First-principles data

When Ca2LaTaO6 in R-3 is calculated with GAM, the hole eff. mass (directional harmonic avg.) is 3.182 mₑ. We ran r2SCAN meta-GGA on LuBiO4 in C2/c and found that its hole eff. mass (directional harmonic avg.) is 2.967 mₑ. We ran r2SCAN meta-GGA on Mg$_{2}$GeO$_{4}$ in Imma, orthorhombic (remark: doubtful) and found that its hole eff. mass (directional harmonic avg.) is 3.168 mₑ. When BaLu$_{2}$S$_{4}$ in Fd-3m, cubic is calculated with r2SCAN+D3(BJ)-ATM, the hole eff. mass (directional harmonic avg.) is 0.890 mₑ. We ran r2SCAN+D3(BJ)-ATM on RbBa2TaO5 in Immm (remark: doubtful) and found that its hole eff. mass (directional harmonic avg.) is 3.412 mₑ. When BaSrPdPtH$_{8}$ in Cm, monoclinic is calculated with MS1 (remark: doubtful), the hole eff. mass (directional harmonic avg.) is 1.466 mₑ. When Mg$_{2}$Pb$_{3}$S$_{3}$Se$_{2}$ in R-3m, rhombohedral is calculated with TM, the hole eff. mass (directional harmonic avg.) is 0.256 mₑ. We ran HSE06+D3(BJ) on ZnCdAl2I8 in P1 (remark: doubtful) and found that its hole eff. mass (directional harmonic avg.) is 1.342 mₑ. When K$_{3}$LuBrCl$_{5}$ in P1, triclinic is calculated with DFT (PBEsol) (remark: doubtful), the hole eff. mass (directional harmonic avg.) is 2.497 mₑ. When KRbNaBiF$_{6}$ in F-43m, cubic is calculated with TM, the hole eff. mass (directional harmonic avg.) is 5.219 mₑ. When Na2Mg2AsSb in P4mm is calculated with DFT (PBEsol), the hole eff. mass (directional harmonic avg.) is 0.432 mₑ, the arithmetic mean of the Voigt and Reuss shear moduli is 18.35 GPa, the Hill-averaged Young's modulus is 46.11 GPa, the elastic stiffness c11 is 70.85 GPa and the elastic stiffness c12 is 6.64 GPa. We ran r2SCAN meta-GGA on Ga3B2P5 in R3m and found that its hole eff. mass (directional harmonic avg.) is 0.263 mₑ. We ran DFT (PBEsol) on MgCaZn3Te5 in Imm2 and found that its hole eff. mass (directional harmonic avg.) is 0.684 mₑ. When ZnSb$_{2}$S in R3m, rhombohedral is calculated with optB88-vdW, the hole eff. mass (directional harmonic avg.) is 0.134 mₑ. When BaCuSbSe$_{3}$ in P2$_{1}$/m, monoclinic is calculated with DFT (PBEsol) (remark: doubtful), the hole eff. mass (directional harmonic avg.) is 1.246 mₑ. We ran r2SCAN+SOC on Ba$_{3}$NAs in P6$_{3}$/mmc, hexagonal and found that its hole eff. mass (directional harmonic avg.) is 0.283 mₑ. When Bi2O2Se in Immm is calculated with DFT (PBEsol), the hole eff. mass (directional harmonic avg.) is 0.746 mₑ. Measurements on Bi2O2Se (I4/mmm) find a hole mass of 0.3 m_e (single crystal, transverse, ARPES). When Rb3GaH6 in Fm-3m is calculated with TASK, the hole eff. mass (directional harmonic avg.) is 1.627 mₑ. We ran optB88-vdW on SrCO3 in R3m and found that its hole eff. mass (directional harmonic avg.) is 1.971 mₑ. We ran r2SCAN meta-GGA on Mg$_{2}$Zn$_{3}$SeTe$_{4}$ in R3m, rhombohedral and found that its hole eff. mass (directional harmonic avg.) is 0.322 mₑ. When YSc$_{4}$AlN$_{6}$ in P-3m1, trigonal is calculated with r2SCAN meta-GGA, the hole eff. mass (directional harmonic avg.) is 0.412 mₑ, the arithmetic mean of the Voigt and Reuss shear moduli is 144.5 GPa, the Hill-averaged Young's modulus is 352.1 GPa, the elastic stiffness c11 is 402.5 GPa and the elastic stiffness c12 is 123.6 GPa. When Lu$_{2}$AlGaN$_{4}$ in C2/m, monoclinic is calculated with LDA (VWN), the hole eff. mass (directional harmonic avg.) is 0.419 mₑ. When ScGe$_{2}$TaO$_{6}$ in Amm2, orthorhombic is calculated with r2SCAN meta-GGA, the hole eff. mass (directional harmonic avg.) is 0.851 mₑ, the arithmetic mean of the Voigt and Reuss shear moduli is 38.32 GPa, the Hill-averaged Young's modulus is 102.8 GPa, the Poisson's ratio (Voigt–Reuss–Hill average) is 0.341 and the longitudinal acoustic velocity (polycrystalline average) is 5.242 km/s. We ran GLLB-SC on BaYTe2F in P4/mmm and found that its hole eff. mass (directional harmonic avg.) is 0.455 mₑ. We ran DFT-LDA on K2HSCl in P21/m and found that its hole eff. mass (directional harmonic avg.) is 1.549 mₑ. We ran r2SCAN meta-GGA on KLi$_{2}$As in R3m, rhombohedral (remark: doubtful) and found that its hole eff. mass (directional harmonic avg.) is 0.539 mₑ. When KIn$_{2}$TaSe$_{4}$ in I-42m, tetragonal is calculated with DFT-LDA, the hole eff. mass (directional harmonic avg.) is 0.432 mₑ. We ran LAK on TiSi$_{5}$C$_{6}$ in R3, rhombohedral and found that its hole eff. mass (directional harmonic avg.) is 1.530 mₑ. When Sc$_{4}$In$_{2}$AlN$_{7}$ in R3m, rhombohedral is calculated with DFT (PBEsol), the hole eff. mass (directional harmonic avg.) is 0.517 mₑ, the arithmetic mean of the Voigt and Reuss shear moduli is 129.1 GPa, the Hill-averaged Young's modulus is 320.9 GPa, the elastic stiffness c11 is 402.9 GPa and the elastic stiffness c12 is 123.6 GPa. When GaAl6As7 in I-4m2 is calculated with DFT-LDA, the hole eff. mass (directional harmonic avg.) is 0.221 mₑ. When Ba$_{4}$H$_{4}$IBr$_{3}$ in I4mm, tetragonal is calculated with SCAN+rVV10, the hole eff. mass (directional harmonic avg.) is 0.878 mₑ. When Pb$_{3}$Ga$_{2}$O$_{6}$ in I4/mmm, tetragonal is calculated with r2SCAN meta-GGA (remark: doubtful), the hole eff. mass (directional harmonic avg.) is 0.908 mₑ.